Computed values

Formula, Space group, Theory, Volume [Å³ per atom], lab value
tetragonal ordered LiMg0.5Zn0.5P, I-42d, r2SCAN meta-GGA, 16.7, -
monoclinic thallium scandium sulfide (TlSc3S5), P2_1/m, r²SCAN+rVV10, 22.7, -
C11b Zr2Pd, -, r2SCAN meta-GGA, 20.0, volume 19.87 Å³/atom (diffraction)
tetragonal indium molybdenum oxide (In2MoO6), P4_2/mnm, r²SCANh, 12.2, -
triclinic AgIn5Hf2(BO3)8, P-1, r2SCAN meta-GGA, 10.7, -
monoclinic bismuth copper oxide (BiCuO2), C2/c, r2SCAN meta-GGA, 18.0, -
cubic lithium molybdenum oxide (Li2MoO4), Fd-3m, r²SCAN+U, 10.6, "Li2MoO4 (R-3): volume 13.49 Å³/atom (150 K, diffraction)"
Sr8ON4, F-43m, r²SCAN+rVV10, 24.9, -
ZrSnGe, Cmcm, r2SCAN meta-GGA, 20.6, -
monoclinic intermetallic Pd3Cu2Au10, Cm, r2SCAN meta-GGA, 16.3, -
La2Zr2O7 pyrochlore, -, r²SCAN+rVV10, 14.3, volume 14.35 Å³/atom (diffraction)
tetragonal ordered LiPd2Ge0.5Si0.5, P4/mmm, r²SCAN+rVV10, 13.2, -
MgSc2Se4, R3m, r²SCAN+rVV10, 24.8, -
trigonal hafnium nitride (Hf8N), P-3m1, r2SCAN meta-GGA, 20.3, -
cubic lithium titanium oxide (LiTiO2), Fd-3m, r2SCAN meta-GGA, 9.0, -
CaBi2O4, C2/c, HSE06 hybrid DFT, 18.2, -